Comparing methods with experiment: volume

K2NaRhF6 (Fm-3m): calculated: r²SCAN 14.45 Å³/atom; PBEsol 14.53 Å³/atom; PET-OMat-S+D3(BJ) (machine-learned potential) 14.85 Å³/atom; vdW-DF-cx 14.78 Å³/atom; PET-OMAD-S (machine-learned potential) 14.63 Å³/atom; LDA 13.59 Å³/atom; PET-OMat-S (machine-learned potential) 15.33 Å³/atom; HSE06 14.84 Å³/atom | measured: 14.62 Å³/atom (diffraction)
Co2B (I4/mcm): calculated: B3LYP 8.95 Å³/atom; HSE06 8.675 Å³/atom; LDA 8.126 Å³/atom; PBE0 8.65 Å³/atom; PBEsol 8.377 Å³/atom; r2SCAN+rVV10 8.54 Å³/atom; BEEF-vdW 8.85 Å³/atom; optB86b-vdW 8.57 Å³/atom | measured: 8.85 Å³/atom (diffraction)
PtPb4 (P4/nbm): calculated: r2SCAN+rVV10 26.91 Å³/atom; PBEsol 26.53 Å³/atom; PBE 28.48 Å³/atom; r²SCAN 27.57 Å³/atom; SevenNet-0 (machine-learned potential) 28.73 Å³/atom; PET-MAD-S 1.6 (machine-learned potential) 27.93 Å³/atom; PET-OMAD-S (machine-learned potential) 26.87 Å³/atom; PET-OMat-S (machine-learned potential) 28.77 Å³/atom | measured: 26.55 Å³/atom (diffraction)
cytosine monohydrate (C4H7N3O2) (P21/c): calculated: SevenNet-0+D3(BJ) (machine-learned potential) 8.927 Å³/atom; rVV10 8.796 Å³/atom; r2SCAN+D3(BJ) 8.765 Å³/atom; r2SCAN+rVV10 8.62 Å³/atom; HSE06+D3 8.959 Å³/atom | measured: 8.76 Å³/atom (90 K, diffraction); 8.87 Å³/atom (293 K, diffraction)